{"compound": "cubic LuH2", "system": "+0.75% biaxial strain in the (110) plane", "observed": "unstrained LuH2 (Fm-3m): volume 10.62 Å³/atom (diffraction)", "method": "LDA", "mean atomic volume [Å³ per atom]": 10.0}
{"compound": "hexagonal close-packed Ti", "method": "PBE", "remark": "doubtful: it includes the strain energy of another functional's geometry", "relative energy E_rel (reference: P6/mmm structure) [meV/atom]": 4.85}
{"compound": "NbSiC2", "space_group": "P-4m2, No. 115", "method": "PET-OMat-S (machine-learned potential)", "remark": "without LO-TO splitting", "highest Γ-point phonon frequency [1/cm]": 700}
{"compound": "Si", "space_group": "Ia-3", "system": "at 1.5 GPa", "observed": "Si (Ia-3) at ambient pressure: volume 18.26 Å³/atom (diffraction)", "method": "PBEsol", "mean atomic volume [Å³ per atom]": 17.9}
{"compound": "zincblende SiC", "system": "+3% biaxial strain in the (111) plane, other dimensions held", "method": "rSCAN", "strain-induced change in total energy [meV/atom]": 33.79, "average in-plane stress (tensile positive) [GPa]": 16.48}
{"compound": "PbSO3", "space_group": "P21/m", "system": "+2% uniaxial strain along [001]", "observed": "unstrained PbSO3 (P21/m): volume 14.77 Å³/atom (diffraction)", "method": "PBEsol", "mean atomic volume [Å³ per atom]": 14.6}
{"compound": "W3MoCrN5", "space_group": "P3m1", "method": "SevenNet-l3i5 (machine-learned potential)", "K0 [GPa]": 352}
{"compound": "BeMnSeS", "space_group": "Pmm2, No. 25", "method": "PBEsol", "remark": "not the ground state", "mean atomic volume [Å³ per atom]": 18.9}
{"compound": "Mg3Zn5O8", "space_group": "P3m1, No. 156", "system": "+4.5% shear strain between [11-20] and [0001]", "method": "PBE", "directional harmonic mean hole mass ⟨1/mh*⟩⁻¹ [m₀]": 0.906}
{"compound": "Mg2STe", "space_group": "P3m1, No. 156", "method": "WC", "theoretical Eg (direct) [eV]": 1.336}
{"compound": "HfTiSiGe", "space_group": "Pmm2, No. 25", "method": "PBE", "length of lattice vector a [Å]": 3.810, "unit cell dimension b [Å]": 7.506, "unit-cell edge length c [Å]": 4.756, "ρ [g/cm³]": 7.987, "average nearest-neighbour interatomic distance [Å]": 2.645, "shortest bond length from Hf to its first coordination sphere [Å]": 2.742}
{"compound": "Cu4TiS4", "space_group": "I-42m, No. 121", "system": "-3% biaxial strain in the (001) plane", "method": "LDA", "strain-induced change in total energy [meV/atom]": 12.66, "average in-plane stress (tensile positive) [GPa]": -4.245}